HfTiSi4 in Amm2 was studied in GGA-PBEsol, where its volume equals 14.9 A^3/atom.

Within GGA-PBEsol, TiNbRu2 in P4/mmm is found to have a stiffness matrix element C13 of 195.6 GPa, a stiffness matrix element C33 of 342.8 GPa and a stiffness matrix element C44 of 92.94 GPa.

ScAlB2N4 in P3m1 was studied in GGA-PBE, where its formation energy per atom equals -0.78 eV per atom.

Within r²SCAN+SOC, a (11-20)-oriented TaW2N3 surface in P-6m2 (4.4 Å thick) (remark: doubtful: it includes the strain energy of another functional's geometry) is found to have a surface energy of 2.46 J m⁻².

a (0 0 1)-oriented Sb3N5 surface in Cmcm (15.6 Å thick) was studied in GGA-PBE (remark: doubtful: it includes the strain energy of another functional's geometry), where its surface energy equals 1.37 J m⁻².

Al2PAs in P-4m2 was studied in GGA-PBEsol, where its volume equals 21.7 A^3/atom.

A sheet of WS2 in P63/mmc (1 layer) was studied in GLLB-SC, where its average electron effective mass equals 0.31 m0.

Within GGA-PBE, Sn2Si3Ge5 in P3m1 is found to have a ρ of 4.543 g/cm3, a ⟨dNN⟩ of 2.494 angstrom, an a-axis length of 4.122 angstrom, a c-axis lattice parameter of 17.01 angstrom and a mean interatomic distance between germanium and its 4 nearest neighbouring atoms of 2.536 angstrom.

Within GGA-PBE, the (110) surface of CaSO4 in F-43m (6.0 Å film) is found to have a ⟨dNN⟩ of 1.608 angstrom, a geometric slab thickness excluding atomic radii of 2.858 angstrom and a shortest interatomic distance d_min of 1.486 angstrom.

Within DFT-LDA, the (010) surface of Hf4CN in Cmmm (7.6 Å film) is found to have a surface energy of 2.64 J m⁻².

The (100) surface of TiVO4 in Cmmm (6.4 Å film) was studied in GGA-PBE (remark: doubtful: it includes the strain energy of another functional's geometry), where its surface energy equals 0.18 J m⁻².

An ultrathin sheet of Bi2Sb2STeSe4 in Pm (1L) was studied in PBE+D3(BJ), where its ⟨dNN⟩ equals 2.827 angstrom, its geometric thickness (center to center of the outermost atoms) equals 7.198 angstrom, its a-axis length equals 4.077 angstrom and its b equals 7.074 angstrom.

a (0 0 1)-oriented PtPdGeSi surface in P21/m (18.2 Å thick) was studied in GGA-PBEsol, where its DOS within ~0.2 eV of EF equals 0.285 states/eV per atom.

a (1 1 0)-oriented rock-salt cerium monosulfide surface (5.9 Å thick) was studied in revPBE, where its DOS within ~0.2 eV of EF equals 3.336 states/eV per atom.

A neutral vacancy on the Se sublattice (site 3 of 3) in W2SSe3 in P-1 (24 atoms per supercell, pure elements as reference) was studied in PET-OMat-S+D3(BJ) (machine-learned potential), where its defect formation enthalpy ΔHf equals 3.21 eV.

TiSiC2 in P63mc was studied in SevenNet-0 (machine-learned potential) (remark: without LO-TO splitting), where its top zone-centre optical mode equals 742 1/cm.

The (0 1 0) facet of TiSi (titanium monosilicide) in Cmmm (8.4 Å thick) was studied in GGA-PBE, where its WF equals 3.60 eV.

a (11-20)-oriented SrPtAs surface in P63/mmc (6.5 Å thick) was studied in r2SCAN meta-GGA, where its WF equals 3.63 eV.

Within GGA-PBE, Al3As2PO12 in C2 is found to have a mean interatomic distance between arsenic and its 4 nearest neighbouring atoms of 1.705 angstrom and a mean interatomic distance between phosphorus and its 4 nearest neighbouring atoms of 1.540 angstrom.

A neutral vacancy on the Pb sublattice (site 2 of 2) in MgPb3Se4 in R-3m (32-atom supercell) was studied in r2SCAN meta-GGA, where its average outward displacement of the defect's nearest neighbors equals 0.038 angstrom and its greatest distance moved by any host atom equals 0.112 angstrom.

An ultrathin sheet of paraguanajuatite (bismuth selenide) (3 monolayers) was studied in vdW-DF, where its EA equals 5.06 eV.

CoNiSbI in P3m1 was studied in PET-OMat-S (machine-learned potential), where its formation energy per atom equals 0.09 eV per atom.

Within GGA-PBEsol, alpha-quartz SiO2 in P3121 is found to have a volume of 12.9 A^3/atom. When it is measured, the volume is 12.55 Å³/atom (diffraction).

Within GGA-PBEsol, a neutral vacancy on the Se sublattice in Sn3Se2Te in P-3m1 (24-atom supercell) is found to have a calculated ε(lowest unoccupied) − ε(highest occupied) of 0.000 eV.

Within r2SCAN meta-GGA, substitutional Ir in Ni (nickel) (site fraction 1/27) is found to have a DOS within ~0.4 eV of EF of 1.125 states/eV per atom, an electron spin polarization in an energy window around EF of -71.59 % and a largest local spin magnetic moment μ_spin of 0.806 Bohr magnetons.

A Zr-for-Ti substitution in Hf2TiC3 in P-3m1 (site fraction 1/4) was studied in r2SCAN meta-GGA, where its ΔE_sub equals -0.03 eV.

The (0 1 0) facet of ZrTiO4 (zirconium titanate) in P21212 (12.8 Å thick) was studied in GGA-PBE, where its calculated smallest direct gap equals 2.744 eV. Experiment gives bulk ZrTiO4 (alloy, Pbcn) a band gap of 3.65 eV (diffuse reflectance at room temperature).

brannerite-type cadmium metavanadate in C2/m was studied in GGA-PBEsol, where its volume equals 11.8 A^3/atom. When it is measured, the volume is 12.01 Å³/atom (diffraction).

Within GGA-PBEsol, InAlN2 in I-42d is found to have a volume of 12.7 A^3/atom.

a (11-20)-oriented AuAg3 surface in R-3m (5.8 Å thick) was studied in GGA-PBEsol, where its surface energy equals 1.21 J m⁻².

a (3 1 1)-oriented body-centered cubic strontium surface (6.5 Å thick) was studied in AM05 (remark: doubtful: it includes the strain energy of another functional's geometry), where its surface energy equals 0.68 J m⁻².

Within GGA-PBEsol, a P-for-S substitution in a sheet of InS (indium monosulfide) (25% P-doped) (remark: doubtful) is found to have a WF of 5.56 eV.